Simulation summary

| Crystal | Space group | Functional | Calculated direct band gap [eV] | experimental value |
|---|---|---|---|---|
| MgGa<sub>2</sub>Te<sub>4</sub> | Pc, monoclinic | HSE06 hybrid DFT | 2.32 | - |
| KTl2AuO2 | Pnnm | HSE06 hybrid DFT | 1.32 | - |
| Ag<sub>3</sub>CrO<sub>4</sub>F | P-43m, cubic | HSE06 hybrid DFT | 2.78 | - |
| bismuth tetroxide | P2/c, monoclinic | r2SCAN meta-GGA | 0.98 | BiO2 (C2/c): optical gap 2.0 eV (at an unstated temperature) |
| Li<sub>2</sub>Fe<sub>2</sub>OSe<sub>3</sub> | Pc, monoclinic | r2SCAN meta-GGA | 1.23 | - |
| CaAl<sub>2</sub>Se<sub>4</sub> | I-4, tetragonal | HSE06 hybrid DFT | 4.04 | - |
| double perovskite Ca<sub>2</sub>ScOsO<sub>6</sub> | - | r2SCAN meta-GGA | 1.15 | - |
| RbTlBr<sub>3</sub> | C2/m, monoclinic | HSE06 hybrid DFT | 2.65 | - |